DFT results

## omega-phase titanium
DFT-PBEsol results
C13: 58.33 GPa
C33: 259.3 GPa
C44: 56.21 GPa
Poisson's ratio (Voigt–Reuss–Hill average): 0.274
longitudinal sound velocity v<sub>l</sub> (polycrystalline): 6.515 km s⁻¹
aggregate shear-wave velocity V<sub>S</sub>: 3.633 km s⁻¹
experiment: C13 = 60.8 GPa (300 K, measured polycrystal stiffness), C33 = 228.4 GPa (300 K, measured polycrystal stiffness), C44 = 70.5 GPa (300 K, measured polycrystal stiffness); Ti (P63/mmc): Poisson's ratio = 0.34 (>99% purity), longitudinal speed of sound = 6130 m/s (293 K), transverse speed of sound = 3.1 km/s (iodide titanium crystal bar)

## AlNb<sub>2</sub>C MAX phase in No. 194
DFT (r2SCAN) results
ρ<sub>ab</sub> (phonon-limited, 300 K): 11.85 μΩ·cm
300 K lattice-scattering resistivity along c: 60.12 μΩ·cm
EPC constant λ: 0.345
average distance an electron travels between collisions at 300 K: 8.999 nm
experiment: resistivity = 39 μΩ cm (295 K)